In experiments on RhAl (Pm-3m), the density is 8.1 g/cm³ (X-ray). Within GGA-PBEsol, rhodium aluminide (space group P-6m2) is found to have a mass density of 7.787 g cm⁻³, a mean nearest-neighbour (NN) spacing of 2.540 angstrom, a lattice parameter a of 2.889 angstrom, a c-axis length of 3.832 angstrom and a ⟨dNN⟩ (Al site, 12-fold coordination) of 2.715 angstrom. Hf2Ti2TaN5 (space group Imm2) was studied in GGA-PBEsol, where its mass density equals 11.19 g cm⁻³, its mean nearest-neighbour (NN) spacing equals 2.168 angstrom, its lattice parameter a equals 3.092 angstrom, its unit cell dimension b equals 4.370 angstrom, its c-axis length equals 15.46 angstrom and its ⟨dNN⟩ (Ta site, 6-fold coordination) equals 2.187 angstrom. Within GGA-PBEsol, In2GaAlS6 (space group P-6m2) is found to have a mass density of 4.175 g cm⁻³, a mean nearest-neighbour (NN) spacing of 2.429 angstrom, a lattice parameter a of 3.948 angstrom, a c-axis length of 15.29 angstrom and a mean distance between the S site and its first-shell neighbors of 2.465 angstrom. PbNbCSn (space group R3m) was studied in r²SCAN+rVV10, where its mass density equals 7.944 g cm⁻³, its mean nearest-neighbour (NN) spacing equals 2.349 angstrom, its lattice parameter a equals 3.380 angstrom, its c-axis length equals 27.30 angstrom and its ⟨dNN⟩ (Nb site, 3-fold coordination) equals 2.039 angstrom. Hf3NbO8 (space group P2/m) was studied in GGA-PBE, where its mass density equals 8.256 g cm⁻³, its mean nearest-neighbour (NN) spacing equals 2.080 angstrom, its lattice parameter a equals 4.890 angstrom, its unit cell dimension b equals 3.189 angstrom, its c-axis length equals 9.755 angstrom and its conventional unit cell angle β equals 90.44 °. SnGe3O4 (space group Pm) was studied in rev-vdW-DF2, where its mass density equals 4.970 g cm⁻³, its mean nearest-neighbour (NN) spacing equals 1.959 angstrom, its lattice parameter a equals 4.631 angstrom, its unit cell dimension b equals 3.148 angstrom, its c-axis length equals 9.184 angstrom and its conventional unit cell angle β equals 90.86 °. Ti6IrAu (space group Pm-3) (under uniaxial strain of +3% in the [001] direction) was studied in GGA-PBEsol, where its mass density equals 8.888 g cm⁻³, its mean nearest-neighbour (NN) spacing equals 2.546 angstrom, its shortest bond length from Ti to its first coordination sphere equals 2.425 angstrom, its longest center-to-vertex distance in the Ti coordination polyhedron equals 3.119 angstrom and its mean transverse normal strain equals -0.879 %. Within GGA-PBE, MgZnI4 (space group I4_1/amd) is found to have a mass density of 4.725 g cm⁻³, a mean nearest-neighbour (NN) spacing of 3.241 angstrom, a lattice parameter a of 7.484 angstrom, a c-axis length of 14.99 angstrom and a ⟨dNN⟩ (I site, 4-fold coordination) of 3.242 angstrom. As measured, unstrained ZrN (cubic, Fm-3m) has a density of 7.3 g/cm³ (293 K). Within GGA-PBEsol, rock-salt ZrN (space group Fm-3m) (+4.5% biaxial strain in the (110) plane) is found to have a mass density of 6.986 g cm⁻³, a mean nearest-neighbour (NN) spacing of 2.296 angstrom, a shortest bond length from N to its first coordination sphere of 2.296 angstrom, a longest center-to-vertex distance in the N coordination polyhedron of 2.378 angstrom and a strain perpendicular to the (110) plane of -2.862 %. Within GGA-PBEsol, LaYGa2O6 (space group P4/mmm) is found to have a mass density of 6.854 g cm⁻³, a mean nearest-neighbour (NN) spacing of 2.064 angstrom, a lattice parameter a of 3.829 angstrom, a c-axis length of 7.653 angstrom and a ⟨dNN⟩ (Ga site, 6-fold coordination) of 1.914 angstrom. MnFeCo6 (space group P4/mmm) was studied in GGA-PBE, where its mass density equals 8.676 g cm⁻³, its mean nearest-neighbour (NN) spacing equals 2.495 angstrom, its lattice parameter a equals 3.541 angstrom, its c-axis length equals 7.088 angstrom and its ⟨dNN⟩ (Co site, 12-fold coordination) equals 2.505 angstrom. PbGe4Se5 (space group I4/mmm) was studied in GGA-PBEsol, where its mass density equals 6.402 g cm⁻³, its mean nearest-neighbour (NN) spacing equals 2.718 angstrom, its lattice parameter a equals 4.034 angstrom, its c-axis length equals 28.46 angstrom and its ⟨dNN⟩ (Ge site, 6-fold coordination) equals 2.836 angstrom. W2NbGe2Si4 (space group C2/m) was studied in r²SCAN, where its mass density equals 9.255 g cm⁻³, its mean nearest-neighbour (NN) spacing equals 2.625 angstrom, its lattice parameter a equals 12.28 angstrom, its unit cell dimension b equals 4.614 angstrom, its c-axis length equals 4.634 angstrom and its conventional unit cell angle β equals 101.0 °. In the lab, MgTe (wurtzite, P63mc) at ambient pressure shows a density of 3.85 g/cm³. Within GGA-PBE, NiAs-type magnesium telluride (3 GPa) is found to have a mass density of 5.005 g cm⁻³, a mean nearest-neighbour (NN) spacing of 2.932 angstrom and a closest interatomic contact involving magnesium of 2.932 angstrom. Within GGA-PBEsol, HgCdS2 (space group P4/mmm) is found to have a mass density of 7.791 g cm⁻³, a mean nearest-neighbour (NN) spacing of 2.715 angstrom, a lattice parameter a of 3.847 angstrom, a c-axis length of 5.430 angstrom and a ⟨dNN⟩ (Hg site, 6-fold coordination) of 2.719 angstrom. Within PBE+D3(BJ), PbSnPBi (space group R3m) is found to have a mass density of 6.304 g cm⁻³, a mean nearest-neighbour (NN) spacing of 2.671 angstrom, a lattice parameter a of 4.376 angstrom, a c-axis length of 26.97 angstrom and a ⟨dNN⟩ (Bi site, 3-fold coordination) of 2.905 angstrom. HgCdSe2 (space group P3m1) was studied in GGA-PBEsol, where its mass density equals 6.847 g cm⁻³, its mean nearest-neighbour (NN) spacing equals 2.642 angstrom, its lattice parameter a equals 4.324 angstrom, its c-axis length equals 7.055 angstrom and its ⟨dNN⟩ (Cd site, 4-fold coordination) equals 2.637 angstrom. Within r²SCAN, InGaAl2Sb4 (space group Cm) is found to have a mass density of 4.904 g cm⁻³, a mean nearest-neighbour (NN) spacing of 2.684 angstrom, a lattice parameter a of 14.69 angstrom, a unit cell dimension b of 4.429 angstrom, a c-axis length of 7.669 angstrom and a conventional unit cell angle β of 99.99 °. Experimentally, In2O3 (Pbcn) has a = 7.929, b = 5.482, c = 5.59 Å (powder, on the paper's own axes). Experimentally, In2O3 (bcc, Ia-3) has a density of 7.18 g/cm³. In2O3 (space group Pbcn) was studied in GGA-PBE, where its mass density equals 7.178 g cm⁻³, its mean nearest-neighbour (NN) spacing equals 2.170 angstrom, its lattice parameter a equals 8.085 angstrom, its unit cell dimension b equals 5.591 angstrom, its c-axis length equals 5.683 angstrom and its closest interatomic contact involving indium equals 2.163 angstrom. Within r²SCAN, CdIn2SnO6 (space group P-6m2) is found to have a mass density of 6.721 g cm⁻³, a mean nearest-neighbour (NN) spacing of 2.069 angstrom, a lattice parameter a of 3.558 angstrom, a c-axis length of 12.55 angstrom and a ⟨dNN⟩ (Sn site, 5-fold coordination) of 2.022 angstrom. Zr3HfO8 (space group Amm2) was studied in r²SCAN, where its mass density equals 7.160 g cm⁻³, its mean nearest-neighbour (NN) spacing equals 2.068 angstrom, its lattice parameter a equals 3.594 angstrom, its unit cell dimension b equals 7.183 angstrom, its c-axis length equals 10.43 angstrom and its ⟨dNN⟩ (Hf site, 4-fold coordination) equals 2.057 angstrom. Experiment gives GeO2 (rutile, P42/mnm) a density of 6.2777 g/cm³ (298 K, X-ray density). germanium dioxide (space group C222_1) was studied in GGA-PBEsol, where its mass density equals 3.548 g cm⁻³, its mean nearest-neighbour (NN) spacing equals 1.739 angstrom, its lattice parameter a equals 5.034 angstrom, its unit cell dimension b equals 9.021 angstrom, its c-axis length equals 8.625 angstrom and its ⟨dNN⟩ (Ge site, 4-fold coordination) equals 1.747 angstrom. Y2GaAlO6 (space group P-6m2) was studied in GGA-PBEsol, where its mass density equals 5.136 g cm⁻³, its mean nearest-neighbour (NN) spacing equals 1.959 angstrom, its lattice parameter a equals 3.478 angstrom, its c-axis length equals 11.44 angstrom and its ⟨dNN⟩ (Y site, 6-fold coordination) equals 2.249 angstrom. Pb7S2Se5 (space group C2/m) was studied in GGA-PBEsol, where its mass density equals 8.234 g cm⁻³, its mean nearest-neighbour (NN) spacing equals 2.991 angstrom, its lattice parameter a equals 18.61 angstrom, its unit cell dimension b equals 4.271 angstrom, its c-axis length equals 10.45 angstrom and its conventional unit cell angle β equals 112.0 °.